We ran MACE-MPA-0 (machine-learned potential) on CoNb (space group Pnma, No. 62) and found that its volume is 14.5 Å³ per atom.
When Fe3RuCo2Ni2 (space group Fmm2) is calculated with PET-OMat-S (machine-learned potential), the volume is 11.4 Å³ per atom.
When Y6Pb3GeSi4 (space group P1) is calculated with PET-OMAD-S (machine-learned potential), the volume is 23.1 Å³ per atom.
When Zn5MgCd2Te8 (space group Cm, No. 8) is calculated with r2SCAN, the volume is 30.8 Å³ per atom.
We ran HSE06 on Sn2Co3Sc2 (space group Cm, No. 8) and found that its volume is 16.1 Å³ per atom.
When TiO2-II (space group Pbcn) is calculated with Buckingham (force field), the volume is 10.0 Å³ per atom. In experiments on TiO2 (P42/mnm), the volume is 10.41 Å³/atom (diffraction).
When La4Ba4Sb3As (space group Amm2, No. 38) is calculated with r²SCAN+SOC, the volume is 37.5 Å³ per atom.
When Mn6Nb4SiGe (space group P-3m1, No. 164) is calculated with PET-OMat-S (machine-learned potential), the volume is 13.6 Å³ per atom.
When YLa5Sb6 (space group C2/m, No. 12) is calculated with r2SCAN, the volume is 34.4 Å³ per atom.
When SnNiPd (space group P-62m, No. 189) is calculated with MACE-MPA-0 (machine-learned potential), the volume is 15.9 Å³ per atom.
We ran LDA on Fe5Si3 (space group Im-3m, No. 229) and found that its volume is 10.0 Å³ per atom. In experiments on Fe5Si3 (P63/mcm), the volume is 11.58 Å³/atom (diffraction).
We ran PET-OMat-S (machine-learned potential) on Mo3Ti2 (space group R-3m, No. 166) and found that its volume is 15.9 Å³ per atom.
When BiInHg2Sr (space group C2/m, No. 12) is calculated with PET-OMAD-S (machine-learned potential), the volume is 28.3 Å³ per atom.
We ran rev-vdW-DF2 on ordered PtSe1.5S0.5 (space group P2/m, No. 10) and found that its volume is 20.9 Å³ per atom.
We ran BEEF-vdW on TiPdIn (space group P-62m) and found that its volume is 18.0 Å³ per atom.
We ran MACE-MPA-0 (machine-learned potential) on PbSnBe2PAs3 (space group P1, No. 1) and found that its volume is 22.4 Å³ per atom.